We ran PET-OMat-S (machine-learned potential) on orthorhombic CaCO3 (space group Pnma) (under biaxial strain of +0.8% in the (001) plane) and found that its volume per atom is 13 Å³ per atom. Experiment gives unstrained CaCO3 (Pnma) a volume of 11.35 Å³/atom (diffraction).
When orthorhombic W3C (space group Pnma) ((010) plane strained biaxially by -2.4%, remaining dimensions unchanged) is calculated with GGA-PBEsol, the density of states N(E) averaged over approximately E_F ± 0.4 eV is 0.418 states/eV per atom, the ΔE vs. the undeformed cell is 41.76 meV per atom and the mean in-plane normal stress in the tension-positive convention is -22.66 GPa.